- CdI [P-3m1]: r²SCAN+rVV10 average volume per atom 37.1 A^3/atom
- BaAl4Sb2O12 [I4/m, tetragonal]: r²SCAN average volume per atom 11.3 A^3/atom
- CuAl0.233Sc0.767O2 [P63/mmc, hexagonal], randomly mixed alloy: r²SCAN average volume per atom 12.0 A^3/atom
- LuMn4P2 [P42/mnm, tetragonal]: r²SCAN average volume per atom 14.0 A^3/atom
- Mg0.633Pt0.367S [Fm-3m, cubic], randomly mixed alloy: r²SCAN (remark: The cell didn't keep the structure that is given, since its atoms moved up to 2.1 Å from their sites and it was strained by 6%, so its values are those of a distorted form) average volume per atom 19.7 A^3/atom
- HgSTe (38.1% Te) [P3221, trigonal], randomly mixed alloy: r²SCAN+rVV10 average volume per atom 26.9 A^3/atom
- Hf0.1Zr0.9O2 [Pbca], random alloy: r²SCAN average volume per atom 11.3 A^3/atom
- MgGeI4 [C2/m, monoclinic]: r²SCAN+rVV10 average volume per atom 35.0 A^3/atom
- SrW0.9Mo0.1O4 [I41/a, tetragonal], randomly mixed alloy: r²SCAN average volume per atom 14.7 A^3/atom
- Hf0.625Ti0.375O2 [P21/c, monoclinic], randomly mixed alloy: r²SCAN average volume per atom 10.9 A^3/atom
- AgMn4O8 [I4/m, tetragonal]: r²SCAN average volume per atom 10.3 A^3/atom
- Ce3CI5 [P-1, triclinic]: r²SCAN average volume per atom 38.3 A^3/atom
- EuCl2·2H2O [C2/c, monoclinic]: r²SCAN+rVV10 average volume per atom 12.9 A^3/atom
- InPAs (62.2% As) [F-43m, cubic], randomly mixed alloy: r²SCAN+rVV10 average volume per atom 27.1 A^3/atom
- KScMo2O8 [P-3m1]: r²SCAN average volume per atom 17.4 A^3/atom
- post-perovskite CaRhO3: r²SCAN average volume per atom 11.1 A^3/atom
- Ac2SnI2 [R-3m, rhombohedral]: r²SCAN+rVV10 average volume per atom 44.0 A^3/atom
- Mn0.25Co0.75Pt3 [Pm-3m, cubic], randomly mixed alloy: r²SCAN average volume per atom 14.6 A^3/atom
- BaNb2O6 [C2221]: r²SCAN average volume per atom 13.8 A^3/atom; vs expt.: volume = 13.76 Å³/atom (diffraction)
- Ge0.75Mg0.25Se [Immm, orthorhombic], randomly mixed alloy: r²SCAN+rVV10 (remark: The cell didn't keep the structure that is given, since the atoms of one kind of site moved 0.13 Å together, so its values are those of a distorted form; The semilocal gap was 0.16 eV narrower at other k-points than at the end members' valleys, so the gap is too wide by about that) average volume per atom 22.2 A^3/atom
- Mo0.5Mn0.5B [Cmcm], random alloy: r²SCAN average volume per atom 9.6 A^3/atom
- Sr2Ga [I4/mmm]: r²SCAN+rVV10 average volume per atom 36.7 A^3/atom
- Pa2N3Cl [C2/m]: r²SCAN+rVV10 average volume per atom 17.3 A^3/atom
- GeSSe (89.6% Se) [Pnma, orthorhombic], randomly mixed alloy: r²SCAN+rVV10 average volume per atom 23.4 A^3/atom